* TeSe in P212121, (010) surface, 13.1 Å film: DFT-PBEsol specific surface energy 0.18 J/m^2
* DyCuAs2 in P4/nmm: DFT-HSE06 spin polarisation in the vicinity of the Fermi level 3.16 %, largest single-site spin moment (m_max) 5.023 μ_B [experimental value: ordered moment 10 μB (ZrCuSi2 type, for Dy, 2.5 K, neutron powder diffraction)]
* NiSiP₂(112̄0) surface in P3m1, thickness t = 6.9 Å: DFT (LDA) electron work function 5.41 eV
* L12 VRh₃, Si_V defect, 1 out of 8: r2SCAN+SOC electronic density of states near the Fermi level (within about 0.4 eV) 0.660 states/eV per atom
* PdCuSn in P4/nmm: DFT-PBEsol volume per atom 16.4 Å³/atom
* V₄N₃(100) surface in I4/mmm, thickness t = 4.0 Å: DFT-r2SCAN electron work function 3.36 eV
* BaMgSnAs2 in Cmc21, (100) surface, 6.8 Å film: DFT-r2SCAN electron work function 3.46 eV
* ZrIrCuAl in F4̄3m: DFT (LDA) electronic density of states near the Fermi level (within about 0.2 eV) 0.705 states/eV per atom, ⟨v_F⟩ 3.491 10⁵ m/s
* Pt₂AgSe₄ in I4₁/amd, Sb_Pt defect, 1 out of 8: DFT-HSE06 electronic density of states near the Fermi level (within about 0.4 eV) 0.354 states/eV per atom
* Hg2ZnS3 in Cmc21, (100) surface, 12.1 Å film: DFT-HSE06 electron affinity 4.38 eV
* Pt₃GeBi₅, (10-10) film, ~11 Å thick, indexed on the ordered crystal's axes, outermost Bi replaced by Sb: HISS+SOC calculated band-gap energy 0.00 eV
* Zn₄SeS₂Te in I4̄: SevenNet-l3i5 (machine-learned potential) VRH shear modulus G 23.23 GPa, modulus of elasticity (Hill average) 61.79 GPa, frequency of the highest optical mode at Γ in the computed cell 277.1 1/cm, ΔE_mix vs. I4̄2m Zn₄Se₃Te and I4̄2m Zn₄S₃Te -1.502 meV per atom, ν (Hill average) 0.330, v_L (polycrystal) 4.387 km/s
* YRhPO(100) surface in P4/nmm, thickness t = 3.9 Å: DFT (LDA) (remark: doubtful: it includes the strain energy of another functional's geometry) specific surface energy 1.50 J/m^2
* Ti₃Ru₃Ni₂Al₂(010) surface in Amm2, thickness t = 4.1 Å: DFT-PBEsol calculated band-gap energy 0.00 eV
* In₅PAs₄(100) surface in I4/mmm, thickness t = 7.9 Å: DFT-r2SCAN average nearest-neighbor distance 2.689 Å, slab thickness between the outermost nuclei 6.400 Å, shortest interatomic distance d_min 2.598 Å
* RuIr5 in Cmmm: DFT-r2SCAN electronic density of states near the Fermi level (within about 0.4 eV) 0.845 states/eV per atom
* PtAg in R-3m, (10-11) surface, 7.2 Å film: MS-PBEl electron work function 4.79 eV
* La2Al2SiGeO10 in C2: PBEsol+D3 volume per atom 11.6 Å³/atom
* VRu₄Ge₃(100) surface in I4/mmm, thickness t = 8.4 Å: DFT-HSE06 calculated band-gap energy 0.00 eV
* NbPd₄(100) surface in I4/m, thickness t = 15.6 Å: DFT-PBEsol specific surface energy 2.30 J/m^2
* Y₂TeSe(112̄0) surface in P6₃/mmc, thickness t = 4.1 Å: DFT-r2SCAN (remark: doubtful: it includes the strain energy of another functional's geometry) specific surface energy 0.75 J/m^2
* BeZn₃S₄ in P4̄3m, Ga_Zn defect, 1 out of 12: DFT (LDA) calculated largest gap near E_F 1.989 eV, calculated E_LUMO − E_HOMO 0.000 eV
* SrPdZnGa₂ in I4̄m2: DFT-r2SCAN volume per atom 20.2 Å³/atom
* Au₂ZnAl₂(010) surface in Pmmn, thickness t = 4.3 Å: DFT-r2SCAN electron work function 4.45 eV